Simulation summary

- TlK2AsCl6 (space group #146): MACE-MPA-0 (machine-learned potential) volume 33.2 Å³/atom
- Ti2HfNbRu4 intermetallic (space group #123): HSE06 volume 15.2 Å³/atom
- Zr2Ti2PbSb (space group I4mm): r²SCAN volume 21.1 Å³/atom
- CsIn4I5 (cesium indium iodide) (space group #87): r²SCAN volume 46.0 Å³/atom
- PtIr2Cu3 intermetallic (space group #187): rev-vdW-DF2 volume 13.5 Å³/atom
- AgNaAsCl6 (space group #5): optB88-vdW volume 25.4 Å³/atom
- ZrCo2P2 (zirconium cobalt phosphide) (space group #164): r2SCAN+rVV10 volume 13.8 Å³/atom
- Nb3Ti3C4Si2 (space group #156): PET-OMAD-S (machine-learned potential) volume 12.3 Å³/atom
- Ba2Tl2O5 (barium thallium oxide) (space group #46), biaxially strained by -1.2% in the (001) plane: GGA-PBEsol volume 17.8 Å³/atom; vs expt.: unstrained Ba2Tl2O5 (Pnma): volume = 18.17 Å³/atom (diffraction)
- ZrSc3Au4 intermetallic (space group #107): r²SCAN volume 20.2 Å³/atom
- SrAgSi3 (strontium silver silicide) (space group #107), biaxially strained by +2.4% in the (110) plane: PET-MAD-S 1.6 (machine-learned potential) volume 20.2 Å³/atom
- Ni2InSn (space group P4/mmm): GGA-PBEsol volume 15.1 Å³/atom
- Be2RbBO3F2 (space group #155): GGA-PBEsol volume 12.6 Å³/atom; vs expt.: volume = 12.53 Å³/atom (293 K, diffraction)
- Rh2SrGeP (space group #107): BEEF-vdW (remark: doubtful: it relaxed to a cell whose proportions differ from the given one's by over 8%) volume 19.6 Å³/atom
- YAuS2 (yttrium gold sulfide) (space group #10): r²SCAN volume 23.4 Å³/atom
- Ta3Ru intermetallic (space group #225): rev-vdW-DF2 volume 16.6 Å³/atom
- Al2GaBN4 (space group #156): TPSS volume 9.7 Å³/atom
- Al3Ga3Sb5As (space group #156): r²SCAN volume 28.0 Å³/atom
- Sr2LiO6I (space group #148): SevenNet-l3i5+D3(BJ) (machine-learned potential) volume 12.5 Å³/atom
- FeCoPt2 intermetallic (space group #123): PET-OMat-S (machine-learned potential) volume 13.1 Å³/atom
- face-centered cubic Pd, +2.4% strain applied along the [110] axis: rSCAN volume 15.0 Å³/atom; vs expt.: unstrained Pd (Fm-3m): volume = 14.71 Å³/atom (diffraction)
- ordered Ta0.5Nb0.5SiC2 (space group #156): GGA-PBEsol volume 12.2 Å³/atom
- WV2C3 (tungsten vanadium carbide) (space group #38): PET-OMat-S (machine-learned potential) volume 9.7 Å³/atom
- Ir4PdAuZn6 intermetallic (space group #139), +1% strain applied along the [001] axis: PET-MAD-S 1.6 (machine-learned potential) volume 13.9 Å³/atom